Simulation summary

1. RhIn2 (Fddd): r2SCAN ΔEf -0.4 eV per atom
2. K2CaTiSe4 (P1): HSE06 (remark: doubtful: it includes the strain energy of another functional's geometry) relative energy vs. P2/m ordering -23.96 meV atom⁻¹
3. ordered Hf₁.₅Ti₀.₅Cu (Amm2, no. 38): PET-OMat-S (machine-learned potential) arithmetic mean of the Voigt and Reuss shear moduli 49.42 GPa, E_Hill 129.5 GPa, Hill-averaged Poisson ratio 0.310, aggregate compressional wave velocity VP 4.046 km s⁻¹, transverse wave speed cT in a polycrystalline solid 2.123 km s⁻¹, θD from the mean sound velocity 270.1 K
4. lanthanum titanium trioxide (LaTiO₃) (P3m1, no. 156), with the lattice vectors of LaScO₃: revTPSS calculated energy band gap 0.0 eV; vs measured: unstrained LaTiO3 (Pnma): band gap 0.2 eV (300 K, optical conductivity)
5. calcium dioxide (CaO₂) (I4/mmm, no. 139): LDA calculated energy band gap 2.7 eV
6. aluminum oxide (Al₃O) (P6₃22, no. 182): SCAN (remark: doubtful: it includes the strain energy of another functional's geometry) ΔEf -0.6 eV per atom
7. ordered ZrS₀.₅Se₁.₅ (Cm, no. 8): r2SCAN+D3(BJ) D_calc 6.217 g/cc, average nearest-neighbor distance 2.594 Å, lattice parameter a 8.137 Å, lattice constant b 6.240 Å, length of lattice vector c 6.250 Å, angle between the a and c axes of the conventional cell 130.5 °
8. rutile-type iridium(IV) oxide, shear strain of +2.25% between the [110] and [001] directions: HISS calculated energy band gap 0.0 eV; vs measured: unstrained IrO2 (rutile, P42/mnm): band gap 0 eV (metallic, no gap)
9. magnesium beryllium manganese telluride (MgBeMn₂Te₄) (Cm, no. 8), +4.5% uniaxial strain parallel to [010]: HSE06 harmonic mean of the directional hole effective masses 0.523 mₑ, highest spin magnetic moment among all atomic sites 4.498 Bohr magnetons
10. Sr₂Mn₂CP₂ (C2/m, no. 12): PET-OMat-S (machine-learned potential) arithmetic mean of the Voigt and Reuss shear moduli 38.49 GPa, E_Hill 97.60 GPa, Hill-averaged Poisson ratio 0.268, aggregate compressional wave velocity VP 5.056 km s⁻¹, transverse wave speed cT in a polycrystalline solid 2.847 km s⁻¹, θD from the mean sound velocity 360.2 K
11. intermetallic MoRuCo (P6₃/mmc, no. 194): PET-OMat-S (machine-learned potential) ΔEf 0.0 eV per atom
12. titanium nickel germanide (Ti₃Ni₄Ge₄) (Immm, no. 71): PET-OMat-S (machine-learned potential) frequency of the lowest Γ-point optical mode (negative values denote imaginary frequencies) 91.73 1/cm